Computed values

formula  symmetry  case  functional  remark  result  measured
AuCd-type MoIr  -  -  GGA-PBE  -  formation energy per atom -0.33 eV/atom  -
B2 YZn  Pm-3m  -2% biaxial strain in the (001) plane  AM05  -  V/N 21.4 Å3/atom  unstrained YZn (Pm-3m): volume = 22.56 Å³/atom (diffraction)
hafnium monocarbide  Fm-3m  in the NbC lattice  r²SCAN  -  electron-phonon coupling constant λ 0.150; 300 K electron mean free path 35.95 nm  -
TaNb2  I4/mmm  in the TaMo2 lattice  r²SCAN  -  DOS within ~0.2 eV of E_F 1.160 states/eV per atom; Fermi-surface average of v_F 5.538 10⁵ m/s; arithmetic mean of the Voigt and Reuss shear moduli 56.12 GPa; VRH-averaged elastic modulus E 157.0 GPa; single-crystal elastic constant C11 369.1 GPa; single-crystal elastic constant C12 205.8 GPa  -
potassium metal  Im-3m  at a pressure of 3 GPa  GGA-PBEsol  -  DOS within ~0.2 eV of E_F 0.680 states/eV per atom; Fermi-surface average of v_F 7.906 10⁵ m/s; Drude ħω_p (rms average over x, y and z) 4.754 eV; direction-averaged resistivity scaling figure of merit (ρ_0λ) 16.98 10⁻¹⁶ Ω m²  K (Im-3m) at ambient pressure: plasma energy = 3.84 eV (300 K, extrapolated from infrared, Drude fit from infrared)
rutile zinc difluoride  P4_2/mnm  at a pressure of 9 GPa  GGA-PBEsol  -  relative volume variation -6.615 %  -
B2 rhodium aluminide  -  at a pressure of 6 GPa  PET-OMAD-S (machine-learned potential)  -  longitudinal sound speed in the polycrystalline material 6.561 km s⁻¹; polycrystalline shear wave velocity 3.607 km s⁻¹; elastic Debye temperature θ_D 512.9 K  -
beta-cristobalite silicon dioxide  I-42d  -3% biaxial strain parallel to (001)  BKS (force field)  doubtful  energy difference ΔE with respect to the unstrained lattice 1.989 meV/atom; ⟨σ_∥⟩ (tension positive) -0.533 GPa  -
CsK3Cl4  Pm-3m  -  GGA-PBE  -  arithmetic mean of the Voigt and Reuss shear moduli 8.05 GPa; VRH-averaged elastic modulus E 20.57 GPa; highest zone-center phonon frequency of the computed cell 161.3 cm-1; formation energy referenced to the Fm-3m phases of KCl and CsCl 34.00 meV/atom; Poisson's ratio (Voigt–Reuss–Hill average) 0.278; longitudinal sound speed in the polycrystalline material 3.394 km s⁻¹  -
WNbGeSi3  P4mm  -  GGA-PBEsol  -  ρ 8.430 g/cm³; mean NN distance 2.634 Å; lattice parameter along the a axis 3.247 Å; cell parameter along the c axis 8.103 Å; ⟨d⟩ from the Nb site to its 10 NNs 2.698 Å  -
ZrCu  P4/nmm  -  r²SCAN  -  room-temperature resistivity 19.2 μΩ cm  ZrCu (amorphous): resistivity = 178 μΩ cm (metallic glass)
Ca3AsCl3  Pm-3m  -  SCAN  -  V/N 26.9 Å3/atom  -
AgMo3  Pm-3m  -  DFT-LDA  -  lowest Γ-point phonon frequency excluding acoustic modes (imaginary reported as negative) 158.2 cm-1  -
alpha-alane (AlH3)  -  at a pressure of 6 GPa  PET-OMAD-S (machine-learned potential)  -  arithmetic mean of the Voigt and Reuss shear moduli 48.92 GPa; VRH-averaged elastic modulus E 116.4 GPa; single-crystal elastic constant C11 119.6 GPa; single-crystal elastic constant C12 19.88 GPa; single-crystal elastic constant C13 40.52 GPa; single-crystal elastic constant C33 123.2 GPa  -
AlB2-type zirconium diboride  -  -2.4% biaxial strain parallel to (11-20)  r²SCAN  -  V/N 9.9 Å3/atom  unstrained ZrB2 (P6/mmm): volume = 10.18 Å³/atom (diffraction)
MgZnTe2  P-4m2  -  MS2  -  computed E_g (direct) 1.975 eV  -
hcp magnesium metal  -  -  GGA-PBEsol  without LO-TO splitting  highest-frequency Γ mode without LO–TO splitting 251 cm-1  highest zone-centre phonon = 241 cm⁻¹ (hcp, 290 K, Γ3+ mode, from force-constant fit to measured phonon data)
CsK2P  Fm-3m  -  GGA-PBEsol  -  formation energy per atom -0.18 eV/atom  -
wurtzite CdTe  P63mc  at 4.5 GPa  r²SCAN  -  lattice parameter along the a axis 4.488 Å; cell parameter along the c axis 7.392 Å; ρ 6.181 g/cm³; mean NN distance 2.756 Å; shortest Te–neighbor distance in the first coordination shell 2.756 Å; longest Te–X distance (X = first-shell neighbor) 2.757 Å  CdTe (hexagonal, P63mc) at ambient pressure: a = 4.57, c = 7.47 Å; CdTe (wurtzite, P63mc) at ambient pressure: density = 5.9 g/cm³ (300 K)
rock salt barium sulphide  -  -  DFT-LDA  -  V/N 30.9 Å3/atom  volume = 32.58 Å³/atom (diffraction)
D022 titanium trialuminide  -  -  SevenNet-l3i5 (machine-learned potential)  -  lowest Γ-point phonon frequency excluding acoustic modes (imaginary reported as negative) 170.3 cm-1  -
B1 niobium monocarbide  -  -1.6% biaxial strain parallel to (001)  GGA-PBEsol  -  ρ 8.115 g/cm³; mean NN distance 2.189 Å; shortest Nb–neighbor distance in the first coordination shell 2.189 Å; longest Nb–X distance (X = first-shell neighbor) 2.239 Å; relative change in the (001) interplanar spacing 0.650 %  unstrained NbC (fcc, Fm-3m): density = 7.8 g/cm³ (pyrolytic deposit)
hexagonal lanthanum oxysulfide  P-3m1  -  GGA-PBEsol  -  lowest Γ-point phonon frequency excluding acoustic modes (imaginary reported as negative) 105.5 cm-1; average lattice thermal conductivity at 300 K 11.41 W/m-K; κ_L perpendicular to c at 300 K 12.56 W/m-K; c-axis component of the lattice thermal conductivity tensor at 300 K 9.122 W/m-K; orientation-averaged phonon thermal conductivity at 300 K for isotopically pure material 11.43 W/m-K  thermal conductivity = 0.05 W/(cm K) (hexagonal, single crystal)
Zr3Al  Pm-3m  -  GGA-PBEsol  -  lattice parameter along the a axis 4.329 Å; ρ 6.153 g/cm³; mean NN distance 3.061 Å  a = 4.37 Å (L1_2), density = 5.971 g/cm³ (X-ray density)